DFT results

Calculations on Ti2TaAlIr4Co8 [Fmm2, No. 42] with MACE-MPA-0 (machine-learned potential) yield a V/N of 12.8 Å^3/atom.

With GGA-PBEsol, we obtain for Ti2TaCo intermetallic [P4/mmm, No. 123] a V/N of 14.8 Å^3/atom.

With N12, we obtain for LiC2HO2 [P-1] a V/N of 9.8 Å^3/atom. When it is measured, the volume is 9.79 Å³/atom (120 K, diffraction).

Calculations on Be4Sn4P4Bi3Sb [P1] with GGA-PBEsol yield a V/N of 23.9 Å^3/atom.

Calculations on the strontium calcium yttrium oxide SrCaY4O8 [Amm2, No. 38] with SevenNet-0 (machine-learned potential) yield a V/N of 14.9 Å^3/atom.

Calculations on MgHg3S2Te2 [Cm, No. 8] with r²SCAN yield a V/N of 30.0 Å^3/atom.

Calculations on the zirconium titanium silicide ZrTiSi [P4/nmm, No. 129] with r²SCAN yield a V/N of 17.6 Å^3/atom.

Calculations on Zr3Ru2NiGa3 intermetallic [P-62m, No. 189] with r²SCAN yield a V/N of 16.4 Å^3/atom.